DFT results

K2CdZnP2 [P-6m2] by r2SCAN meta-GGA → V/N 26.2 Å3/atom
Na2CdS2 [Ibam] by r2SCAN meta-GGA → V/N 23.6 Å3/atom
CsCl-type ScAg by DFT (PBE) → V/N 20.3 Å3/atom [measured: volume = 19.86 Å³/atom (diffraction)]
YAgTe2 [P212121] by r2SCAN meta-GGA → V/N 30.1 Å3/atom
BaCu2S2 [I4/mmm] by r2SCAN meta-GGA → V/N 19.1 Å3/atom [measured: BaCu2S2 (Pnma): volume = 19.67 Å³/atom (diffraction)]
Zr(HPO3)2 [P-3m1] by r2SCAN+rVV10 → V/N 12.3 Å3/atom [measured: volume = 12.89 Å³/atom (diffraction)]
Bi2O2Se [I4/mmm] by DFT (PBEsol) → V/N 18.2 Å3/atom [measured: volume = 18.49 Å³/atom (diffraction)]
Sr2Pd2Al [Immm] by DFT (PBE) → V/N 25.1 Å3/atom [measured: Sr2Pd2Al (Fdd2): volume = 24.52 Å³/atom (293 K, diffraction)]
Co2VSi [F-43m] by r2SCAN meta-GGA → V/N 11.5 Å3/atom
BeAl4B2O10 [P-1] by r2SCAN meta-GGA → V/N 7.8 Å3/atom
InSnF7 [P-1] by r2SCAN+rVV10 → V/N 12.8 Å3/atom
Sr3Ti2Ta2O12 [R32] by r2SCAN meta-GGA → V/N 12.8 Å3/atom
LiReAl [P4/nmm] by r2SCAN+rVV10 → V/N 15.1 Å3/atom
NiCuBe6 [P-6m2] by DFT (PBE) → V/N 8.7 Å3/atom
La6InN3 [Amm2] by DFT (PBE) → V/N 24.8 Å3/atom
Y2CuO2I3 [P21/m], spin-unpolarized by r2SCAN+rVV10 → V/N 24.8 Å3/atom
PbZrSi2O8 [C2/m] by r2SCAN+rVV10 → V/N 11.2 Å3/atom
Th3Ge2 [P4/mbm] by r2SCAN meta-GGA → V/N 26.6 Å3/atom [measured: volume = 26.51 Å³/atom (diffraction)]
CdI [C2/m] by r2SCAN+D4 → V/N 36.5 Å3/atom
NaZr4Se5 [R3m] by r2SCAN meta-GGA → V/N 20.9 Å3/atom
Li2SeO4 [Fddd] by r2SCAN+D4 → V/N 11.0 Å3/atom [measured: Li2SeO4 (R-3): volume = 12.41 Å³/atom (diffraction)]
Li2Zn2(CO3)3 [C2] by r2SCAN meta-GGA → V/N 9.4 Å3/atom
ScAu2Ga [Fm-3m] by r2SCAN meta-GGA → V/N 17.7 Å3/atom
Na2TeBr6 [R-3] by rev-vdW-DF2 → V/N 31.0 Å3/atom